Formula; Symmetry; System; Method; Remark; Static dielectric constant; measured
LiTl4F5; I4/m; -; DFT-r2SCAN; -; 22.9; -
As2O2S; C2/c, no. 15; -; DFT-r2SCAN; doubtful: it relaxed to a cell whose proportions differ from the given one's by over 8%; 9.0; -
delafossite CuGaO2; -; +0.8% uniaxial deformation along [0001]; DFT-r2SCAN; -; 9.9; -
CdZn7S5Se3; P3m1, no. 156; -; DFT-PBEsol; doubtful; 9.7; -
YSeF; P4/nmm, no. 129; -; DFT (LDA); doubtful; 16.2; -
NaNb3O8; C2/c; -; DFT-r2SCAN; -; 25.2; -
AuBO2; Cc, no. 9; in the unit cell of AgBO2; DFT-r2SCAN; doubtful; 5.7; -
CsAgMgTe2; I-4m2; +1.5% uniaxial strain along [100]; PBEsol+D3(BJ)-ATM; -; 10.1; -
Be2ZnHgS4; P-42m, no. 111; -; DFT-r2SCAN; -; 10.2; -
B2NP; Pmc21, no. 26; -; DFT-PBEsol; doubtful; 10.8; -
K2AlTlI6; R3, no. 146; -; DFT-PBEsol; -; 11.3; -
Li2AgInCl6; R3; -; DFT-r2SCAN; -; 10.2; -
2H-CuAlO2; P63/mmc; -2.4% biaxial strain in the (11-20) plane; DFT-r2SCAN; -; 8.9; unstrained CuAlO2 (R-3m): static permittivity 5.5 (single crystal, along c, polarized infrared reflectance)
GeSe2O6; P21/c, no. 14; +0.5% equibiaxial strain in (100); DFT-r2SCAN; -; 7.4; -
Ca4SeSF4; C2/m, no. 12; -; DFT-r2SCAN; -; 9.0; -
CaHfO3; R-3, no. 148; -; DFT-PBEsol; -; 13.9; -